Experimentally, CeNi2B2C (I4/mmm) has a = 3.637, c = 10.224 Å (diffraction). DFT-PBEsol predicts that CeNi2B2C (I4/mmm) has a lattice constant a of 3.591 Å, a lattice constant c of 10.13 Å, a density of 7.406 g/cm³, a mean distance to the nearest neighbour of 1.863 Å and a shortest distance between two atoms of 1.497 Å.
DFT-PBE gives GeN4Si2 (I-42d) a lattice constant a of 6.606 Å and a lattice constant c of 6.699 Å.
DFT-PBE gives a substitutional zinc impurity at the cobalt site in cubic Laves phase Co2Ta (1 in every 16 substituted) a lattice constant a of 6.741 Å, a mean distance from the doped site to its 6 nearest neighbours of 2.408 Å and a change in volume per atom of 0.936 %.
DFT (LDA) gives a substitutional sulfur impurity at the nitrogen site (next to 3 Ge and 1 Zn) in ZnGeN2 (zinc germanium nitride) (R3m) (1 in every 14 substituted) a lattice constant a of 3.234 Å, a lattice constant c of 15.72 Å, a mean distance from the doped site to its 4 nearest neighbours of 2.308 Å and a change in volume per atom of 5.693 %.